First-principles data

Crystal  Space group  Case  Functional  Result  observed
PbCu₂O₂  #15  using the r²SCAN-relaxed structure  DD-r²SCANH with spin-orbit coupling  theoretical Eg 1.53 eV  band gap 1.7 eV (powder, optical measurement)
celestine (SrSO₄)  -  -  LAK  cell parameter a 8.386 Å; lattice constant b 5.354 Å; unit-cell parameter c 6.890 Å  a = 8.377, b = 5.35, c = 6.873 Å (diffraction, on the paper's own axes)
alpha-ZrW₂O₈  -  -  B3LYP  shear modulus of a randomly oriented polycrystal 33.9 GPa; polycrystalline elastic modulus E 91.0 GPa; Poisson's ratio (polycrystalline average) 0.341; elastic constant C11 150 GPa; elastic constant C12 67.9 GPa; elastic constant C13 67.9 GPa  C11 161.8 GPa (0 K, resonant ultrasound), C12 75.5 GPa (0 K, resonant ultrasound)
rock-salt BaO  Fm-3m  -  r²SCAN0  frequency of the q = 0 transverse optical mode 119 cm-1  zone-centre TO phonon 132 cm⁻¹ (cubic)